Calculated properties

| formula | space group | system | functional | remark | result | lab value |
|---|---|---|---|---|---|---|
| Zn3SSe2 | Cmc2_1 | (100) biaxial strain, ε = -3% | MACE-MPA-0 (machine-learned potential) | - | cell volume per atom 21.9 A^3/atom | - |
| NiGe | F-43m | - | DFT-LDA | - | DOS within ~0.2 eV of EF 0.494 states/eV per atom; mean Fermi velocity ⟨vF⟩ 8.259 10⁵ m/s; ΔE (vs. Pnma phase) 689.9 meV atom⁻¹ | - |
| HfGeO4 | I4_1/a | uniaxially strained by +2.25% along [110] | DFT (PBE) | - | strain energy per atom 4.321 meV atom⁻¹; σ (uniaxial, tension positive) 5.741 GPa | - |
| In3PAs2 | Imm2 | - | PET-OMAD-S (machine-learned potential) | - | wavenumber of the lowest-lying optical phonon at the Brillouin zone centre (negative if imaginary) 52.31 cm⁻¹ | - |
| ordered Sn0.5Ge0.5Te | P4/mmm | (100) biaxial strain, ε = +2% | DFT (PBEsol) | - | unit cell dimension c 6.245 angstrom; density 6.316 g cm⁻³; ⟨dNN⟩ 3.067 angstrom; shortest bond length from Sn to its first coordination sphere 3.067 angstrom; longest Sn bond length in the first coordination shell 3.122 angstrom; out-of-plane strain ε⊥ for the (100) orientation -1.121 % | - |
| CsI | Fm-3m | - | PET-MAD-S 1.6 (machine-learned potential) | without LO-TO splitting | highest phonon wavenumber at q = 0 (without LO–TO splitting) 62 cm⁻¹ | CsI (Pm-3m): highest zone-centre phonon = 63.71 cm⁻¹ (measured phonon dispersion) |
| SnPtSe2S2 | - | sheet, +3% equibiaxial in-plane strain | DFT (PBE) | - | electron affinity 4.73 eV | - |
| CuSnO2 | - | sheet | r2SCAN meta-GGA | without LO-TO splitting | highest phonon wavenumber at q = 0 (without LO–TO splitting) 587 cm⁻¹ | - |
| BaMg2Bi2 | P-3m1 | +1.5% biaxial strain in the (0001) plane | DFT (PBE) | - | strain energy per atom 2.975 meV atom⁻¹; average in-plane stress (tensile positive) 0.951 GPa | - |
| Mn2Cu3Ni3 | P-4m2 | - | DFT (PBEsol) | doubtful | DOS within ~0.2 eV of EF 0.283 states/eV per atom; spin polarization P close to the Fermi level 50.88 % | - |
| B2 NiAl | Pm-3m | - | DFT (PBEsol) | without LO-TO splitting | highest phonon wavenumber at q = 0 (without LO–TO splitting) 303 cm⁻¹ | - |
| Al3P2As | Cc | - | r2SCAN meta-GGA | - | computed VBM–CBM gap 1.84 eV | - |
| HfVSe4 | P-3m1 | (0001) biaxial strain, ε = +2% | PBE+D3(BJ) | - | unit-cell edge length a 3.629 angstrom; unit cell dimension c 23.28 angstrom; density 6.822 g cm⁻³; ⟨dNN⟩ 2.593 angstrom; shortest bond length from Hf to its first coordination sphere 2.649 angstrom; longest Hf bond length in the first coordination shell 2.651 angstrom | - |
| Li2Cu2NCl | Immm | +1% biaxial strain in the (010) plane | r2SCAN meta-GGA | - | cell volume per atom 16.3 A^3/atom | - |
| Na2HPO4 | P2_1 | uniaxially strained by +1% along [010] | r2SCAN meta-GGA | - | computed VBM–CBM gap 5.71 eV | - |
| Si8C7Ge | Pm | uniaxially strained by +1.5% along [010] | PET-OMAD-S (machine-learned potential) | - | strain energy per atom 2.679 meV atom⁻¹; σ (uniaxial, tension positive) 4.984 GPa | - |
| Ge3Hf3N8 | P-6 | - | DFT (PBEsol) | - | electron effective mass m* 0.33 m0 | - |
| cubic AlP | - | (001) biaxial strain, ε = +0.8% | GFN1-xTB (tight binding) | - | cell volume per atom 21.7 A^3/atom | - |
| AlB2N3 | Fmm2 | at 3 GPa | r²SCAN+rVV10 | - | wavenumber of the lowest-lying optical phonon at the Brillouin zone centre (negative if imaginary) -123.5 cm⁻¹ | - |
| Ga2TeSe | P-6m2 | at 4 GPa | PBE+D3(BJ) | - | cell volume per atom 24.6 A^3/atom | - |
| Co3Pt2Ni3 | Pm | +4.5% uniaxial strain along [010] | DFT (PBEsol) | - | cell volume per atom 12.1 A^3/atom | - |
| MgO | P6_3/mmc | - | DFT (PBEsol) | - | cell volume per atom 17.9 A^3/atom | MgO (Fm-3m): volume = 9.35 Å³/atom (300 K, diffraction) |
| VSn2S6 | P-3m1 | 3 GPa | DFT-LDA | - | magnetic moment per atom 0.12 μB/atom | - |
| Ir5Sn7 | I4mm | uniaxially strained by -1.5% along [001] | DFT (PBE) | - | strain energy per atom 2.445 meV atom⁻¹; σ (uniaxial, tension positive) -2.494 GPa | - |